Computed values

Ru2Al3 (space group I4/mmm, #139), cobalt atom occupying an aluminum lattice site (next to 6 Al and 8 Ru), site fraction 1/15 by r2SCAN meta-GGA → lattice parameter a 3.074 Å, c lattice constant 14.26 Å, avg. dopant–NN distance (14 neighbors) 2.779 Å, change in cell volume per atom -0.305 %
In2Bi2S2SeTe3 (space group Imm2) by SOGGA (remark: doubtful: it includes the strain energy of another functional's geometry) → enthalpy of mixing ΔH_mix from the Imm2 end members In4S2SeTe3 and Bi4S2SeTe3 21.69 meV atom⁻¹
gallium(II) sulfide (space group R-3m, #166), antimony atom occupying a sulfur lattice site, site fraction 1/26 by HSE06+D3(BJ) → theoretical widest band gap in the vicinity of the Fermi level 1.969 eV, theoretical highest occupied to lowest unoccupied eigenvalue gap 0.000 eV [experimental value: GaS (3-layer polytype, R-3m): band gap 2.55 eV (film, room-temperature photoluminescence)]
Co2Pt3Ni4 (space group C2/m, #12), manganese atom occupying a platinum lattice site (next to 3 Co, 7 Ni and 2 Pt), site fraction 1/12 by SevenNet-l3i5 (machine-learned potential) → ΔE_sub 0.14 eV